Relaxed structures from a DFT study of interstitial Mn in SrTiO3 (Pm-3m)

They can include metastable forms and reference structures, such as a clean host or a free molecule. Learned potentials proposed many of the starting structures, and made any amorphous part.

A periodic cell (MnO36Sr12Ti12, charge +4, net moment 5 μB), relaxed in DD-RSH-CAM with forces of up to 0.13 eV/Å left:
61
Lattice="3.9067 7.8133 3.9067 3.9067 3.9067 -7.8133 -3.9067 7.8133 -3.9067" pbc="T T T"
Ti 1.848 9.735 -9.782
O 1.852 11.735 -9.8
Ti 1.886 13.593 -9.762
O 1.982 5.909 -7.859
Sr 3.811 7.771 -7.804
O 1.95 9.812 -7.822
Sr -0.048 11.702 -7.844
Sr 3.897 11.703 -7.792
O 1.929 13.655 -7.817
Ti 1.959 9.698 -5.96
Ti 2.098 13.78 -5.982
O 2.025 3.927 -5.861
O 5.791 7.848 -5.855
O 1.93 7.862 -5.85
Ti -1.947 9.762 -5.93
O -0.069 9.772 -5.905
O 3.91 13.727 -5.933
O 1.851 15.607 -5.858
Ti 1.959 5.873 -5.769
O 3.881 5.92 -5.838
O 3.845 9.847 -5.823
O 1.821 11.785 -5.774
O 3.897 17.512 -5.841
Sr 3.915 7.891 -3.973
O 1.934 5.892 -3.923
Sr -3.857 7.845 -3.904
Sr -0.042 7.884 -3.92
O -2.036 9.755 -3.935
O 5.92 9.786 -3.936
O 1.858 9.907 -3.938
Sr -0.65 11.698 -3.893
Mn 1.918 11.746 -3.938
Sr 4.501 11.762 -3.894
O 2.027 13.58 -3.937
Sr 3.923 15.595 -3.908
O 1.916 11.735 -2.098
O -0.03 13.671 -2.06
O -1.91 3.949 -1.977
O 1.909 3.956 -2.006
Ti 1.744 5.877 -1.972
O -0.051 5.966 -2.035
O 2.03 7.818 -2.003
O -0.025 9.732 -1.953
O 3.922 9.832 -2.035
O 3.903 13.672 -1.953
O 1.926 15.62 -2.021
O 3.884 5.873 -1.927
Ti 1.908 9.685 -1.882
Ti 5.81 9.761 -1.922
Ti 1.965 13.769 -1.891
O 1.968 9.816 -0.064
Sr -0.009 11.76 -0.094
O 1.883 13.672 -0.053
O 1.825 5.872 -0.044
Sr 3.871 7.793 0.044
O 5.819 9.774 -0.035
Sr 3.882 11.717 -0.046
O 1.962 7.858 1.907
Ti 2.043 9.807 1.947
O 3.898 9.78 1.885
Ti 1.964 5.867 1.96
